First-principles data

We ran r²SCAN0 on trigonal lithium hexafluorozirconate and found that its computed Eg is 10.45 eV.
We ran HSE06 on YCuTeS (Pnma, orthorhombic) and found that its computed Eg is 1.70 eV.
We ran HSE06 with spin-orbit coupling on Y4CO2Se2 (R-3m) and found that its computed Eg is 1.16 eV.
We ran r²SCAN on W2FeB2 (Immm, orthorhombic) and found that its computed Eg is 0.00 eV.
When CuRhO(PO4) (C2/c, monoclinic) is calculated with r²SCANh, the computed Eg is 2.36 eV.
We ran HSEsol on lanthanum oxybromide (P213, cubic) and found that its computed Eg is 5.82 eV. When LaOBr (P4/nmm) is measured, the optical gap is 5.35 eV (powder, diffuse reflectance edge).
We ran HSE06 on AgAuF4 (P4/mbm) and found that its computed Eg is 2.80 eV.
We ran HSE06 on TiNbN3 (Cmcm, orthorhombic) and found that its computed Eg is 0.00 eV.
We ran r²SCAN on BaPt5Sb3 (Cmcm, orthorhombic) and found that its computed Eg is 0.00 eV.
We ran r²SCAN on Mn2NiAs (Cmcm) and found that its computed Eg is 0.00 eV.
When cubic rubidium borohydride (F-43m, cubic) is calculated with HSE06, the computed Eg is 7.34 eV.
We ran r²SCAN on YMn2PdO6 (Immm) and found that its computed Eg is 0.00 eV.
We ran r²SCAN+rVV10 on KTlAg2S2 (Pm, monoclinic) and found that its computed Eg is 1.55 eV.
We ran HSE06 on TlCuHg2O4 (I4/m, tetragonal) and found that its computed Eg is 1.59 eV.
When KTaCl6 (I-4) is calculated with an optimally tuned hybrid with spin-orbit coupling, the computed Eg is 5.61 eV.
We ran r²SCAN on Hf3NiPd2Al3 (P-62m, hexagonal) and found that its computed Eg is 0.00 eV.